DFT results

At the PBE+D3(BJ) level, monoclinic AlIn3N2As2 [Pm] (-0.75% uniaxial strain parallel to [100]) shows a DOS near EF (about ±0.2 eV) of 0.135 states/eV per atom, a ΔE vs. the undeformed cell of 0.128 meV atom⁻¹ and a uniaxial stress (+ tensile, − compressive) of -0.293 GPa.
According to PW91, tetragonal GeFCl [P4/nmm] has a hole eff. mass (directional harmonic avg.) of 0.820 m_0.
According to GFN1-xTB (tight binding), graphite (C) [P63/mmc] has an isotropic shear modulus μ (Hill approximation) of 109.8 GPa, a polycrystalline Young's modulus (Hill) of 273.9 GPa, a C11 of 1167 GPa, a C12 of 336.5 GPa, a C13 of 2.32 GPa and a C33 of 23.65 GPa. Experimentally, it has a shear modulus of 9.7 GPa (graphite, polycrystal, 298 K, isotropic graphite, extrapolated to zero porosity), a Young's modulus of 1000 GPa (graphite, single crystal, whisker, tensile modulus along whisker axis), a C11 of 1060 GPa (graphite, velocity of sound), a C12 of 180 GPa (graphite, 300 K), a C13 of 15 GPa (graphite, velocity of sound) and a C33 of 35 GPa (graphite, polycrystal, HOPG, fast-neutron irradiated, ultrasonic).
According to DFT (PBE), trigonal ReMoS3Se [P3m1] (external pressure of 6 GPa) has a calculated bandgap energy of 0.0 eV.
According to DFT (r2SCAN), B20 CoSi (external pressure of 4 GPa) has a lattice constant a of 4.360 angstrom, a calculated density of 6.972 g/cc, an average nearest-neighbor distance ⟨dNN⟩ of 2.284 angstrom, a d_min(Si–first shell) of 2.284 angstrom, a first-shell Si bond distance (max.) of 2.698 angstrom and a ΔV/V of -1.546 %. As measured, CoSi (B20, P213) at ambient pressure has a density of 6.5 g/cm³. As measured, CoSi (FeSi type (B20), P213) at ambient pressure has a = 4.447 Å (X-ray diffraction).
According to DFT (PBEsol), hexagonal InGaO3 [P63/mmc] has a calculated density of 6.671 g/cc, an average nearest-neighbor distance ⟨dNN⟩ of 1.992 angstrom, a lattice constant a of 3.329 angstrom, a length of lattice vector c of 12.06 angstrom and a mean distance between the O site and its first-shell neighbors of 2.076 angstrom. Experiment gives it a = 3.31, c = 12.039 Å (diffraction).
According to DFT (PBE), monoclinic TiSi2O6 [C2] has a lowest zone-centre optic mode frequency (negative when imaginary) of 71.61 cm⁻¹.
According to HSE06@PBE, an isolated sheet of PbS has an E_vac − E_VBM of 4.7 eV.
According to PET-OMat-S (machine-learned potential), rhombohedral K3Au3Sb2 [R-3m] (-0.75% uniaxial strain parallel to [0001]) has a volume per atom of 32 Å³ per atom. When unstrained K3Au3Sb2 (R-3m) is measured, the volume is 29.83 Å³/atom (diffraction).
According to PBE+D3(BJ), MoReTe4 [P-3m1] has a volume per atom of 24 Å³ per atom.
At the mBJ level, trigonal MgZn5S6 [P3m1] shows a calculated lowest direct bandgap of 3.705 eV.
According to GW (G₀W₀@PBE), rutile GeO2 [P42/mnm] (at 3 GPa) has a calculated bandgap energy of 3.8 eV. In experiments on GeO2 (rutile, P42/mnm) at ambient pressure, the band gap is 4.68 eV (10 K, optical absorption).
At the LDA+U level, tetragonal CdCoO3 [P4/mmm] (relaxed from P4/mbm) shows a DOS near EF (about ±0.4 eV) of 0.450 states/eV per atom, a spin polarisation of the electronic states near the Fermi level of -53.57 % and a largest atomic spin magnetic moment of 1.913 μ_B.
According to r2SCAN+rVV10, orthorhombic Cd4HgS5 [Imm2] ((001) biaxial strain, ε = +3%) has a calculated bandgap energy of 1.0 eV.
According to revPBE, tetragonal La2TiInO6 [P4/mmm] has a calculated bandgap energy of 0.0 eV.
At the PET-OMat-S (machine-learned potential) level, orthorhombic Fe3CoNi8 [Pmmm] (remark: without LO-TO splitting) shows a highest phonon wavenumber at q = 0 (without LO–TO splitting) of 279 cm⁻¹.
According to PET-OMAD-S (machine-learned potential), orthorhombic TaNbW2Si8 [Cmm2] (Cmm2 ordered phase, 25% dissimilar pairs) has a formation energy from the elements of -0.5 eV per atom.
According to DFT (PBEsol), Cd3ZnO4 [Pmm2] has a volume per atom of 14 Å³ per atom.
According to DFT (PBE), trigonal CsK2ScV2O8 [P-3m1] (-3% uniaxial deformation along [11-20], cell otherwise fixed) has a calculated lowest direct bandgap of 3.192 eV.
At the hybrid DFT (HSE06) level, SiO2 [Fd-3m] (at 4.5 GPa) shows a calculated bandgap energy of 7.2 eV. In the lab, SiO2 (quartz, P3121) at ambient pressure shows a band gap of 9.0 eV (approximate).
At the DFT (PBEsol) level, MnPtTe2 [Pmma] (-1% uniaxial strain along [100]) shows a magnetization M of 0.8 μB per atom.
At the DFT (PBEsol) level, trigonal TaHf5CN5 [P3m1] shows a formation energy from the elements of -1.6 eV per atom.
According to PBE+U, rhombohedral CaCoC2O6 [R-3] has a magnetization M of 0.3 μB per atom.
According to LDA+SOC, WPt3 [I4/mmm] (-2.25% biaxial strain in the (001) plane) has a DOS near EF (about ±0.2 eV) of 0.632 states/eV per atom and a Fermi-surface average of vF of 4.544 10⁵ m/s.
According to DFT (r2SCAN), tetragonal SrMnSbF [P4/nmm] ((001) biaxial strain, ε = -0.75%) has a magnetization M of 0.0 μB per atom.
At the optB88-vdW level, tetragonal AgGaSeTe [P4mm] (lattice fixed to that of InGaSeTe) shows a Fermi-surface average of vF of 5.621 10⁵ m/s.
According to EAM (force field), orthorhombic PdAuAg2 [Pmm2] has a volume per atom of 16 Å³ per atom.
According to DFT (PBE), orthorhombic FePtPdNi [Pmmm] (+1% uniaxial strain parallel to [001]) has a first-shell Pd bond distance (max.) of 2.737 angstrom and a mean lateral strain ε_lat of -0.347 %.
At the DFT (PBE) level, a sheet of ZnCl2 shows a lowest zone-centre optic mode frequency (negative when imaginary) of 111.7 cm⁻¹.
At the revPBE+D3 level, an isolated sheet of Bi2S3 (lattice fixed to that of Bi2Se3) shows an EA of 5.5 eV.
At the MACE-MPA-0 (machine-learned potential) level, orthorhombic MnFe2Pt3Ni6 [Pmm2] shows a volume per atom of 13 Å³ per atom.
At the DFT (PBEsol) level, trigonal AlWN2 [P-3m1] shows a calculated density of 10.80 g/cc, an average nearest-neighbor distance ⟨dNN⟩ of 2.058 angstrom, a lattice constant a of 2.821 angstrom, a length of lattice vector c of 5.331 angstrom and a mean W-site bond distance (CN = 6) of 2.209 angstrom.